## AlBN$_2$(11-20) (P3m1), 4.3 Å thin film
r2SCAN+rVV10 results
ionization potential: 5.15 eV

## TaPO5 (P4/nmm), (100) surface, 9.7 Å film
PBEsol results
ionization potential: 7.57 eV

## Mo2STe3 (Pmc21), sheet, 2 layers
HSE06@PBE results
remark: doubtful
ionization potential: 4.46 eV

## hexagonal diamond Sn(0001), d$_{slab}$ = 3.9 Å, hydrogen termination
r2SCAN+D3(BJ) results
ionization potential: 5.13 eV

## SnSi$_2$Ge$_3$(100) (I-4m2), d$_{slab}$ = 4.1 Å, hydrogen termination
PBE results
ionization potential: 4.72 eV

## 3R-CuInO$_2$(11-20), 10.1 Å thin film
HSE06 results
ionization potential: 5.45 eV

## Pb$_4$SnS$_2$Te$_3$(11-20) (R-3m), 4.4 Å thin film
BLYP results
ionization potential: 4.36 eV

## chalcopyrite CuInSe$_2$(110), 8.2 Å thin film
PBEsol results
ionization potential: 5.05 eV
expt.: CuInSe2 (I-42d): ionisation energy = 5.65 eV (single crystal, (011) face, photoelectron spectroscopy)

## In$_2$SeS (R3m), two-dimensional (2D) nanosheet, 4 ML
HSE06 results
remark: doubtful
ionization potential: 5.95 eV

## Sr$_2$NF, slab model of the (11-20) surface, t$_{film}$ ≈ 8 Å, surface ∥ parent {110}_cubic, outermost F → H
PBE results
ionization potential: 2.39 eV

## Mo2Se3Te (Cm), sheet, 1 layer
HSE06@PBE results
remark: doubtful
ionization potential: 5.04 eV

## Sb4S3Se3 (Pmc21), sheet, 2 layers
revPBE+D3 results
remark: doubtful
ionization potential: 4.81 eV

## MgZnO2 (P3m1), (11-20) surface, 4.9 Å film
PBE results
ionization potential: 5.59 eV

## InGa$_2$AlAs$_4$(11-20) (R3m), 10.3 Å thin film
PBE results
ionization potential: 4.99 eV

## SnF$_4$ (I4/mmm), two-dimensional (2D) nanosheet, 3 ML
HSE06@PBE results
ionization potential: 12.61 eV

## Sc$_3$AlN$_4$(11-20) (R-3m), 4.7 Å thin film
SCAN results
ionization potential: 3.41 eV

## TlPbI3 (Cmcm), (110) surface, 17.5 Å film
r²SCAN results
ionization potential: 6.20 eV

## BeCl$_2$ (P-3m1), two-dimensional (2D) nanosheet, 3 ML
HSE06 results
ionization potential: 8.48 eV

## BiSb$_7$Te$_{12}$ (R3m), two-dimensional (2D) nanosheet, 1-layer
PBE+D3(BJ) results
ionization potential: 4.94 eV

## α-cristobalite SiO2 (P43212), (001) surface, 5.3 Å film
PBEsol results
ionization potential: 7.61 eV
expt.: SiO2 (amorphous): ionisation energy = 9.4 eV

## CuPt-ordered In$_2$AsSb(11-20), 6.7 Å thin film
HSE06 results
ionization potential: 5.08 eV

## Sb$_2$S$_3$, two-dimensional (2D) nanosheet
PBE+D3 results
ionization potential: 5.76 eV

## fluorite-type BaF$_2$(111), 3.6 Å thin film
PBE results
ionization potential: 7.11 eV

## Mg$_2$SnZn$_3$S$_3$Se$_3$(10-10) (P31m), 12.1 Å thin film
LDA results
ionization potential: 5.10 eV

## InGaAlP$_3$(11-20) (P3m1), 6.0 Å thin film
LDA results
ionization potential: 5.59 eV

## zinc-blende BP (F-43m), (110) surface, 11.3 Å film
r2SCAN+D4 results
ionization potential: 5.74 eV

## B$_2$NP(11-20) (R3m), 8.7 Å thin film
PBE results
ionization potential: 4.79 eV

## AlN, (001) film, about 10 Å thick, with In for the outermost Al
PBE0@PBE results
ionization potential: 3.06 eV

## MoSSe (P-3m1), sheet, 3 layers
optB88-vdW results
remark: doubtful
ionization potential: 5.58 eV

## TaNbO5 (Cm), (010) surface, 7.7 Å film
PBE results
ionization potential: 6.48 eV

## Hf$_3$Se$_5$Te (R3), two-dimensional (2D) nanosheet, 1-layer
HSE06@PBE results
ionization potential: 5.59 eV

## MgZn$_2$O$_3$(110) (Cmc2$_1$), 9.7 Å thin film
PBEsol results
ionization potential: 5.75 eV